Simulation summary

LDA run on alpha-NiS (P6₃/mmc) (remark: doubtful) finished: Fermi-surface average of vF = 3.584 10⁵ m/s
LAK run on HfSnSi2O8 (I-4m2) finished: theoretical Eg = 3.64 eV
PBE run on SnGe₂N₄ (Imma) finished: theoretical Eg = 0.48 eV
optB86b-vdW run on Si₂CGe (P3m1), P = 4 GPa finished: near-Fermi-level density of states (DOS, window half-width ≈ 0.4 eV) = 0.283 states/eV per atom
r2SCAN run on NbP (I41md) finished: min. optical phonon freq. at Γ (imag. as negative) = 184.5 cm^-1
LDA run on GaAlO₃ (R3c), -1% (0001) biaxial strain finished: hole effective mass mh* harmonically averaged over directions = 1.425 m0, mean in-plane stress (negative in compression) = -5.631 GPa
PBE run on CrVBi₂ (P3̄m1) finished: theoretical Eg = 0.00 eV
LDA run on ordered In₀.₅Ga₀.₅S, sheet (remark: doubtful) finished: ionization energy = 6.71 eV
PBEsol run on rutile TiO2 (P42/mnm), -1.5% biaxial strain in the (001) plane finished: hole effective mass mh* harmonically averaged over directions = 2.297 m0; vs experimental value: unstrained TiO2 (anatase, I41/amd): hole mass 0.8 m_e (298 K)
WC run on Hg₂GaAlO₄ (P3̄m1) (remark: doubtful) finished: near-Fermi-level density of states (DOS, window half-width ≈ 0.2 eV) = 0.466 states/eV per atom
HSE06@PBE run on Al2SeS (P-6m2), +2.25% biaxial strain in the (0001) plane finished: theoretical Eg = 1.84 eV
PBE run on TaWS₂Se₂ (P6̄m2), +3% (0001) biaxial strain finished: theoretical Eg = 0.00 eV
PET-OMAD-S+D3(BJ) (machine-learned potential) run on Bi₃Sb₃SeS₂Te₆, sheet, under an in-plane biaxial strain of +1.6% finished: strain energy Es = 2.769 meV atom⁻¹, average in-plane stress (tensile positive) = 0.906 N/m
PBEsol run on Cd5Zn3SSe7 (R3m), -3.6% biaxial strain in the (0001) plane finished: ε⊥ (normal to the (0001) plane) = 2.922 %
r2SCAN run on Ru₃SiGe₄ (P3m1) finished: lattice constant a = 3.898 Å, lattice constant c = 10.74 Å, crystallographic density Dx = 7.303 g cm⁻³, average nearest-neighbour interatomic distance = 2.428 Å, minimum first-shell distance around Si = 2.399 Å, d_max from Si to its first coordination shell = 2.583 Å
MACE-MPA-0 (machine-learned potential) run on HfWCGe (R3m) finished: G_VRH = 62.69 GPa, aggregate Young's modulus Y (VRH) = 166.6 GPa, c11 = 288.9 GPa, c12 = 121.0 GPa, c13 = 102.6 GPa, c33 = 240.5 GPa
SevenNet-0+D3(BJ) (machine-learned potential) run on ordered Ga₀.₈Al₀.₂N (R3m) finished: min. optical phonon freq. at Γ (imag. as negative) = 84.51 cm^-1
PW91 run on rock-salt ScN finished: volume = 11.5 Å^3/atom; vs experimental value: volume 10.94 Å³/atom (diffraction)
PBE run on fcc Co, spin-unpolarized (remark: doubtful: it includes the strain energy of another functional's geometry) finished: E − E(FM start) = 185.8 meV per Co atom
PBEsol run on YLuAl₂O₆ (P3̄m1), uniaxial strain ∥ [0001]: +3.6%, transverse dimensions constant finished: theoretical lowest direct band-gap energy E_dir = 3.631 eV
rev-vdW-DF2 run on CdTeMoO₆ (P4̄2₁m), -2.4% (001) biaxial strain finished: hole effective mass mh* harmonically averaged over directions = 1.820 m0, strain energy Es = 9.797 meV atom⁻¹, mean in-plane stress (negative in compression) = -4.549 GPa
LDA run on 8H-ZnS, P = 6 GPa finished: hole effective mass mh* harmonically averaged over directions = 0.408 m0; vs experimental value: ZnS (phase not stated) at ambient pressure: hole mass 0.57 m_e (average weighted mass)
PBEsol run on BaSrZr₂O₆ (P4/mmm) finished: crystallographic density Dx = 5.796 g cm⁻³, average nearest-neighbour interatomic distance = 2.252 Å, lattice constant a = 5.887 Å, lattice constant c = 4.161 Å, mean distance between the zirconium site and the 6 closest atoms = 2.081 Å
SevenNet-0 (machine-learned potential) run on BaCaMgTeO₆ (F4̄3m) finished: min. optical phonon freq. at Γ (imag. as negative) = -152.6 cm^-1
rigid-ion Morse (force field) run on Ba₇CaZr₈O₂₄ (Pm3̄m) finished: bulk modulus = 181 GPa
PBEsol run on Sr₂HfTiO₆ (P4/mmm), under uniaxial strain of -3% in the [100] direction finished: strain energy Es = 10.02 meV atom⁻¹, uniaxial stress (tension positive) = -8.216 GPa
HSE03 run on BN (P6̄m2), shear strain of +0.75% between the [11̄00] and [0001] directions finished: theoretical Eg = 5.43 eV; vs experimental value: unstrained BN (P-6m2): optical gap 6.04 eV (deep-UV cryogenic micro-photoluminescence of the exciton)
PBE+D3(BJ) run on Cd₂GeZnSe₄ (Amm2), P = 6 GPa finished: near-Fermi-level density of states (DOS, window half-width ≈ 0.2 eV) = 0.144 states/eV per atom
LDA run on PbZnTe₂ (R3̄m), constrained to the CdZnTe₂ lattice finished: theoretical Eg = 0.00 eV
PBE run on InAlSbAs (R3m) finished: E_f = -0.18 eV per atom
PBEsol run on ScAl₅N₆ (C2/m), uniaxial strain ∥ [010]: +2%, transverse dimensions constant (remark: without LO-TO splitting) finished: highest Γ-point phonon frequency = 734 cm^-1
PET-MAD-S 1.6 (machine-learned potential) run on GaB₄N₃Sb₂ (R3m) finished: volume = 12.1 Å^3/atom